- Sr2ZrAu3Sb4 (space group P-4m2): AM05 ΔEf -0.56 eV per atom
- Mn2Co3Si (space group P63/mmc), same cell size and shape as Ti2Co3Si: DFT (PBEsol) elastic constant C13 90.06 GPa, elastic constant C33 249.4 GPa, elastic constant C44 63.02 GPa, highest spin magnetic moment among all atomic sites 3.324 μ_B, νH 0.312, polycrystalline P-wave velocity 5.587 km/s
- GdNi4In (space group F-43m), same cell size and shape as UNi4In: hybrid DFT (HSE06) (remark: doubtful) magnetization M 0.91 μB/atom [expt.: unstrained GdNi4In (F-43m): saturation moment per atom = 1.15 μB (powder, 2 K, SQUID magnetometry)]
- Nb2RhCu3Al2 (space group P3m1): r2SCAN+SOC electronic DOS in a window of about ±0.2 eV centered on the Fermi energy 0.439 states/eV per atom
- CaLi2SiTe4 (space group I-42m): PET-OMat-S (machine-learned potential) ΔEf -0.79 eV per atom
- PrPtPdGa (space group P63mc): PET-OMat-S (machine-learned potential) average volume per atom 20.6 Å3/atom
- W3ZrS7Te (space group P3m1): DFT-LDA (remark: doubtful: the average over energy may be far from the value at the Fermi level itself, and can even change the other way) electronic DOS in a window of about ±0.4 eV centered on the Fermi energy 0.157 states/eV per atom
- Mg2Hg3ZnS6 (space group P3m1), same cell size and shape as Cd2Hg3ZnS6: DFT (PBEsol) average nearest-neighbor distance 2.479 angstrom, average Mg-site bond length (4 nearest neighbors) 2.481 angstrom
- Na2TlNbO4 (space group I-42m), +2% biaxial strain in the (110) plane: HSE06+BSE binding energy Eb of the lowest-energy direct exciton 0.670 eV, lowest bright exciton energy 4.005 eV, RI at 589 nm (incl. excitons) 2.166
- In3Ga4NAs6 (space group R3m): PET-OMat-S (machine-learned potential) ΔEf -0.10 eV per atom
- PdAgCuO4 (space group Imma): DFT (PBEsol) average volume per atom 11.7 Å3/atom
- TaSSe, 2D sheet, +1% uniaxial strain along the shortest lattice vector: DFT (r2SCAN) frequency of the lowest Γ-point optical mode (negative values denote imaginary frequencies) 160.2 cm^-1
- Cs2LiOsC6N6 (space group Fm-3m): DFT (PBEsol) ΔEf -0.12 eV per atom
- Nb2CrSi6 (space group C222): DFT (r2SCAN) ΔEf -0.36 eV per atom
- CH4N2Se (space group Pnma), same cell size and shape as CH4N2S: r2SCAN+D3(BJ) calculated bandgap 3.17 eV
- CrVO4-type GaPO4: DFT (PBEsol) bulk modulus B 114 GPa
- Co2AgNi5 (space group P2), biaxially strained by +1.5% in the (001) plane, cell otherwise fixed: EAM (force field) total energy per atom referenced to zero strain 5.227 meV per atom, average in-plane normal stress (+ tensile, − compressive) 4.438 GPa
- Hf2Zr2C3O (space group R-3m): hybrid DFT (HSE06) calculated bandgap 0.00 eV
- Pt5Se9Te (space group Cm), -3.6% uniaxial strain along [001], other dimensions held: GAM electronic DOS in a window of about ±0.4 eV centered on the Fermi energy 0.291 states/eV per atom
- Co4Ru5 (space group I4/mmm), +2% uniaxial strain along [110], other dimensions held: DFT (PBEsol) electronic DOS in a window of about ±0.2 eV centered on the Fermi energy 1.265 states/eV per atom, total energy per atom referenced to zero strain 6.840 meV per atom, axial stress under uniaxial loading (tensile positive) 9.238 GPa
- Rh3Sn4 (space group R-3m): DFT (PBEsol) electronic DOS in a window of about ±0.2 eV centered on the Fermi energy 0.782 states/eV per atom
- Zr5C4O (space group R-3m): r2SCAN+D3(BJ)-ATM electronic DOS in a window of about ±0.2 eV centered on the Fermi energy 0.289 states/eV per atom
- tetragonal CHN, at 3 GPa: HSE06+D3 (remark: doubtful) harmonic average of the effective mass of holes over crystal directions 2.057 m_0
- ScAgAlSn (space group Pmmm): OFR2 average volume per atom 19.0 Å3/atom